Within DFT (r2SCAN), orthorhombic NbVRh4Sn2 (space group Cmmm, orthorhombic) (remark: not the ground state) is found to have a total magnetic moment per atom of 0.28 μ_B/atom.

Ni5Ag3 (space group Cmmm) (on the lattice of Pd5Ag3) was studied in AM05, where its total magnetic moment per atom equals 0.35 μ_B/atom.

rhombohedral Ge2MnSe4 (space group R-3m, rhombohedral) (at p = 3 GPa) was studied in rVV10, where its total magnetic moment per atom equals 0.38 μ_B/atom.

tetragonal Mg8Ir2MnCu (space group P422, tetragonal) was studied in DFT (r2SCAN) (remark: not the ground state), where its total magnetic moment per atom equals 0.38 μ_B/atom.

Within LDA+U, orthorhombic copper(II) metasilicate (CuSiO3) (space group Pmma, orthorhombic) (+3% strain along the [010] axis, no transverse cell relaxation) (remark: not the ground state) is found to have a total magnetic moment per atom of 0.20 μ_B/atom.

Within DFT-PBEsol, Ti2CrN (space group R-3m) is found to have a total magnetic moment per atom of 0.25 μ_B/atom.

Fe3Ge (space group Pm-3n) was studied in DFT (LDA), where its total magnetic moment per atom equals 1.68 μ_B/atom. In the lab, Fe3Ge (P63/mmc) shows a net moment of 1.64 μB/atom (give or take 0.09, at 5 K, by vibrating-sample magnetometry, on a polycrystal).

Within r²SCAN+SOC, cubic V3Cr (space group Fm-3m, cubic) (lattice fixed to that of V3Mo) (remark: doubtful: the run may have ended in a false, metastable or unconverged electronic or spin state) is found to have a total magnetic moment per atom of 0.36 μ_B/atom.

rhombohedral Ti2FeB6 (space group R-3m, rhombohedral) was studied in r²SCAN+SOC, where its total magnetic moment per atom equals 0.43 μ_B/atom.

MnNi2AuN (space group P4/mmm) was studied in hybrid DFT (HSE06), where its total magnetic moment per atom equals 1.03 μ_B/atom.

SrGdZn2Ga2 (space group P-3m1) was studied in DFT (r2SCAN), where its total magnetic moment per atom equals 1.19 μ_B/atom.

Within HSE12, tetragonal Na2MnSnTe4 (space group P-4, tetragonal) is found to have a total magnetic moment per atom of 0.00 μ_B/atom.